Task: estimate the DFT-PBE result for the HfZr$_{2}$CN$_{2}$(010) surface (#44) (4.6 Å film).
Answer: E$_{vac}$ − E$_{F}$ 2.48 eV

Q: What does RPBE give for a (110) film of PtNiZn2 (about 9 Å thick ({101} on the underlying tetragonal axes), with Pd for the outermost Ni) (remark: doubtful)?
A: The E$_{vac}$ − E$_{F}$ is 4.14 eV.

Q: What does DFT-PBE give for the (11-20) surface of TiCrC2 (R-3m) (4.4 Å film) (remark: doubtful)?
A: The E$_{vac}$ − E$_{F}$ is 4.16 eV.

Task: estimate the vdW-DF-cx result for the (0001) surface of hcp Cu (P63/mmc) (12.6 Å film).
Answer: E$_{vac}$ − E$_{F}$ 4.91 eV
Measurements on Cu (Fm-3m) find a work function of 4.5 eV (approximate).

Task: estimate the DFT (LDA) result for the NaMnP(100) surface (#129) (5.6 Å film).
Answer: E$_{vac}$ − E$_{F}$ 3.07 eV

Task: estimate the WC result for the CoNiSi$_{2}$(010) surface (#31) (5.1 Å film).
Answer: E$_{vac}$ − E$_{F}$ 4.89 eV

Task: estimate the DFT (LDA) result for the orthorhombic copper germanium selenide(100) surface (#44) (10.1 Å film).
Answer: E$_{vac}$ − E$_{F}$ 4.95 eV

Q: What does PBE+D3(BJ) give for a (010) surface slab of ordered Cs$_{0.5}$Rb$_{0.5}$ (about 13 Å thick (on the ordered crystal's own axes))?
A: The E$_{vac}$ − E$_{F}$ is 2.19 eV.

Q: What does DFT-PBEsol give for the (10-10) surface of Ta2V3Si (P63/mmc) (8.4 Å film)?
A: The E$_{vac}$ − E$_{F}$ is 4.38 eV.

Task: estimate the PBEsol+D3 result for the Mg$_{2}$Bi(010) surface (#38) (7.1 Å film).
Answer: E$_{vac}$ − E$_{F}$ 3.96 eV

Q: What does DFT (LDA) give for the iron diarsenide(100) surface (#58) (13.1 Å film)?
A: The E$_{vac}$ − E$_{F}$ is 4.97 eV.

Q: What does DFT-PBE give for the Au$_{3}$CuSn$_{4}$(100) surface (#12) (16.5 Å film)?
A: The E$_{vac}$ − E$_{F}$ is 4.51 eV.

Task: estimate the DFT-PBE result for the LaFeSi(100) surface (#129) (6.1 Å film) (remark: doubtful).
Answer: E$_{vac}$ − E$_{F}$ 2.36 eV
In experiments on LaFeSi (P4/nmm), the work function is 3.2 eV (powder).

Q: What does optB88-vdW give for the Ta$_{2}$ZrN$_{3}$(10$\bar{1}$0) surface (#189) (18.3 Å film)?
A: The E$_{vac}$ − E$_{F}$ is 5.15 eV.

Q: What does DFT-PBEsol give for the ordered PtGe$_{0.5}$Si$_{0.5}$(010) surface (#26) (12.0 Å film)?
A: The E$_{vac}$ − E$_{F}$ is 4.70 eV.

Task: estimate the DFT (LDA) result for a (001) surface slab of MgCuAl$_{2}$ (about 11 Å thick, with Ga for the outermost Al).
Answer: E$_{vac}$ − E$_{F}$ 4.60 eV